* wurtzite gallium monophosphide, +0.75% biaxial strain in the (10-10) plane: DFT-HSE06 theoretical VBM–CBM gap 2.11 eV; vs experiment: GaP (wurtzite, P63mc): band gap = 2.13 eV (nanostructure, 4 K)
* rhombohedral ordered Sc₀.₂₅In₀.₅Al₀.₂₅N (space group R3̄m, no. 166): PET-OMat-S (machine-learned potential) (remark: without LO-TO splitting) highest Γ-point phonon frequency 621 1/cm
* orthorhombic hafnium germanate (HfGeO₄) (space group Pmn2₁, no. 31): HISS+SOC theoretical minimum vertical band gap 4.995 eV
* tetragonal ordered Cs₀.₅Rb₀.₅I (space group P4/mmm, no. 123): HSE06+BSE 589 nm refractive index with excitonic contributions included 2.023
* CrB-type yttrium monosilicide, +3% biaxial strain in the (100) plane: vdW-DF3-opt2 volume per atom 22.3 Å³ per atom
* monoclinic AsAuTe₄ (space group C2/m, no. 12), at 3 GPa: DFT-r2SCAN (remark: without LO-TO splitting) highest Γ-point phonon frequency 162 1/cm
* trigonal ordered Rb₀.₅K₀.₅ZnSb (space group P3̄m1, no. 164): PET-OMAD-S (machine-learned potential) lowest q = 0 optical phonon frequency ν_opt (minus sign if imaginary) 37.41 1/cm
* tetragonal Cu₂O₂Sr (space group I4₁/amd, no. 141), +1% biaxial strain in the (001) plane: mBJ theoretical minimum vertical band gap 2.156 eV; vs experiment: Cu2O2Sr (I41/amd): band gap = 3.2 eV (p-type)
* tetragonal AgAsTe₂Y₂ (space group I4̄m2, no. 119), on the lattice of AgIn2AsTe2: DFT-HSE06 theoretical VBM–CBM gap 1.06 eV
* cubic AuHfZn₂ (space group F4̄3m, no. 216): DFT-HSE06 lowest q = 0 optical phonon frequency ν_opt (minus sign if imaginary) 111.1 1/cm
* cubic AlCoHfIr (space group F4̄3m, no. 216): DFT-r2SCAN (remark: without LO-TO splitting) highest Γ-point phonon frequency 282 1/cm
* monoclinic NbTa₁₀V (space group C2/m, no. 12): DFT-r2SCAN density 15.29 g/cm^3, mean nearest-neighbour (NN) spacing 2.804 angstrom, cell length a 9.296 angstrom, cell parameter along the b axis 6.564 angstrom, lattice parameter c 7.336 angstrom, angle β between the conventional lattice vectors a and c 108.6 °
* rhombohedral CdCl₆GeK₂ (space group R3, no. 146): DFT-PBEsol incompressibility 30 GPa
* tetragonal HfSbSc (space group P4/nmm, no. 129): DFT-HSE06 volume per atom 22.8 Å³ per atom
* tetragonal C₂Co₄CuFeSc₂ (space group I4/mmm, no. 139): AM05 volume per atom 10.9 Å³ per atom
* monoclinic AcLuNa₂Se₄ (space group P2/m, no. 10): DFT-PBEsol lowest q = 0 optical phonon frequency ν_opt (minus sign if imaginary) 47.09 1/cm
* orthorhombic KLiO (space group Cmce, no. 64): DFT-r2SCAN theoretical minimum vertical band gap 3.248 eV
* TiMo7 (space group P4/mmm), -3% biaxial strain in the (001) plane: DFT-HSE06 lowest q = 0 optical phonon frequency ν_opt (minus sign if imaginary) 159.6 1/cm
* tetragonal BaMgOSr₂ (space group P4/mmm, no. 123): DFT-HSE06 (remark: without LO-TO splitting) highest Γ-point phonon frequency 200 1/cm
* trigonal ordered Ti₀.₂₅Zr₀.₇₅S₁.₂₅Se₀.₇₅ (space group P3m1, no. 156): DFT-HSE06 theoretical minimum vertical band gap 0.745 eV, hole conductivity effective mass (directional harmonic mean) 0.275 m₀
* monoclinic Br₂CdFTl (space group P2₁/m, no. 11), -1% biaxial strain in the (001) plane: rVV10 theoretical VBM–CBM gap 2.86 eV
* cubic AsBaK (space group F4̄3m, no. 216): PET-OMat-S+D3(BJ) (machine-learned potential) G_VRH 8.56 GPa, Hill Young's modulus EH 22.92 GPa, c11 41.86 GPa, c12 14.68 GPa, c44 6.22 GPa, Poisson's ratio (Hill) 0.339
* Ga3AsSb2 (space group P3m1), at 4 GPa: DFT-PBEsol near-Fermi-level density of states (DOS, window half-width ≈ 0.2 eV) 0.032 states/eV per atom
* triclinic BBaSe₃ (space group P1, no. 1), on the lattice of BaBS3: DFT-HSE06 theoretical VBM–CBM gap 1.72 eV
* tetragonal AlScZr (space group P4/nmm, no. 129): DFT-r2SCAN ρ × λ parallel to the c axis 42.77 10⁻¹⁶ Ω m²
* rhombohedral ordered CaS₀.₅Se₀.₅ (space group R3̄m, no. 166), +1.5% biaxial strain in the (0001) plane: rSCAN volume per atom 25.0 Å³ per atom
* tetragonal AgAl₂CuTe₄ (space group I4̄2m, no. 121): DFT (LDA) Debye temperature (elastic) 221.3 K
* tetragonal InNb₂ (space group I4/mmm, no. 139): r2SCAN-L near-Fermi-level density of states (DOS, window half-width ≈ 0.2 eV) 0.845 states/eV per atom, Fermi-surface average of vF 3.363 10⁵ m/s
* tetragonal AgAuCuIn (space group P4₂/mmc, no. 131): DFT-PBEsol near-Fermi-level density of states (DOS, window half-width ≈ 0.2 eV) 0.291 states/eV per atom
* rhombohedral AsCdISr (space group R3̄m, no. 166), -2% biaxial strain in the (0001) plane: PET-OMat-S+D3(BJ) (machine-learned potential) (remark: without LO-TO splitting) highest Γ-point phonon frequency 183 1/cm
* monoclinic HgI₃SbZn₂ (space group Pm, no. 6): DFT-r2SCAN lowest q = 0 optical phonon frequency ν_opt (minus sign if imaginary) 18.39 1/cm
* trigonal ordered TiSe₁.₂₅Te₀.₇₅ (space group P3m1, no. 156): r2SCAN+rVV10 (remark: without LO-TO splitting) highest Γ-point phonon frequency 311 1/cm